## perovskite caesium cadmium fluoride
DFT (r2SCAN) results
remark: without LO-TO splitting
highest phonon wavenumber at q = 0 (without LO–TO splitting): 386 cm-1

## lithium metatantalate (P2$_1$/c)
DFT-PBEsol results
mean atomic volume: 12.0 Å3/atom
lab value: LiTaO3 (R3c): volume 10.56 Å³/atom (diffraction)

## ZrNb5N6 (R32), +1.5% biaxial strain in the (10-10) plane
optB88-vdW results
remark: doubtful: the average over energy may be far from the value at the Fermi level itself, and can even change the other way
density of electronic states g(E) within roughly 0.4 eV on either side of the Fermi level: 0.292 states/eV per atom

## delafossite silver cobaltite (R$\bar{3}$m)
MACE-MPA-0 (machine-learned potential) results
mean atomic volume: 11.0 Å3/atom

## AuTe₂Cl (Cmcm), +0.5% uniaxial deformation along [100]
PBE+D3(BJ) results
remark: doubtful
density of electronic states g(E) within roughly 0.2 eV on either side of the Fermi level: 0.121 states/eV per atom

## Mn$_2$Te$_3$ (R$\bar{3}$c), -0.8% (0001) biaxial strain
DFT-PBEsol results
total magnetic moment per atom: 0.00 Bohr magnetons per atom

## ruthenium tetraoxide (C2/c), [001] axis strained by +1.6%, remaining dimensions unchanged
r2SCAN+D3(BJ) results
mean nearest-neighbour distance: 1.689 Å
shortest bond length from O to its first coordination sphere: 1.688 Å
distance from oxygen to the furthest atom in its first coordination sphere: 1.689 Å

## ordered TiGe$_{0.5}$Si$_{1.5}$ (C2), -4.5% (001) biaxial strain
DFT-PBE results
density of electronic states g(E) within roughly 0.2 eV on either side of the Fermi level: 0.377 states/eV per atom

## In$_2$GaAlO$_6$ (R3), at p = 5 GPa
PBE0 results
theoretical smallest direct gap: 4.485 eV

## CoFeNi$_2$ (P4mm)
EAM (force field) results
mean atomic volume: 11.1 Å3/atom

## Sn$_4$SiC$_3$ (P3m1)
DFT (LDA) results
density of electronic states g(E) within roughly 0.2 eV on either side of the Fermi level: 0.317 states/eV per atom

## In2AlPAs2 (Cm), at 8 GPa
PBE+D3(BJ) results
conduction-band effective mass: 0.09 m₀

## Co$_2$PtNiSi$_4$ (Pm), +2% (010) biaxial strain
DFT-PBE results
density of electronic states g(E) within roughly 0.2 eV on either side of the Fermi level: 0.334 states/eV per atom

## GaPSe$_4$ (I$\bar{4}$), -3.6% biaxial strain parallel to (001), zero out-of-plane strain
DFT-PBE results
total (electronic + ionic) dielectric constant: 10.9

## SnCd$_3$Zn$_2$O$_6$ (P3m1)
DFT-PBEsol results
remark: doubtful: it includes the strain energy of another functional's geometry
formation enthalpy: -1.08 eV atom⁻¹

## Sr$_2$RuNbO$_6$ (P4/mmm)
MACE-MPA-0 (machine-learned potential) results
mean atomic volume: 13.3 Å3/atom